First-principles data

formula & symmetry & experiment & functional & volume per atom [Å³/atom] \\
\hline
α-BaAlF$_5$ & - & volume 13.55 Å³/atom (diffraction) & r²SCAN & 13.4 \\
spinel Hf$_3$N$_4$ & - & Hf3N4 (I-43d): volume 10.75 Å³/atom (diffraction) & r²SCAN & 13.2 \\
Sc$_5$GeTe$_4$ & I4/m, tetragonal & - & r²SCAN & 24.7 \\
KNaPrTaO5 & P4/nmm & - & r²SCAN & 15.3 \\
CrMoO$_3$ & R$\bar{3}$, rhombohedral & - & r2SCAN+U & 10.8 \\
PrBi$_2$O$_4$Br & P4/mmm, tetragonal & volume 17.89 Å³/atom (diffraction) & r²SCAN & 18.4 \\
Ca$_4$SmO(BO$_3$)$_3$ & Cm, monoclinic & volume 12.76 Å³/atom (diffraction) & r²SCAN & 12.6 \\
Zr$_3$SnO$_8$ & P$\bar{4}$3m, cubic & - & r²SCAN & 11.2 \\
Zn$_2$GaTaN$_4$ & Pmn2$_1$, orthorhombic & - & r²SCAN & 12.2 \\
ErCrO3 & Pnma & volume 10.83 Å³/atom (diffraction) & r2SCAN+U & 10.7 \\
V3O7 & C2/c & - & r2SCAN+U & 12.2 \\
Ba$_3$TiNb$_2$O$_9$ & P$\bar{3}$m1, trigonal & - & r2SCAN+U & 13.5 \\
TiTa2C3 & Immm & - & r²SCAN & 10.8 \\
A-site-ordered perovskite GdCu$_3$Fe$_4$O$_{12}$ & - & volume 9.85 Å³/atom (300 K, diffraction) & r2SCAN+U & 10.0 \\
Mg$_2$MnO$_4$ & Cmmm, orthorhombic & - & r2SCAN+U & 10.3 \\
ε-NbN & P6$_3$/mmc, hexagonal & NbN (Fm-3m): volume 10.57 Å³/atom (diffraction) & r²SCAN & 10.9 \\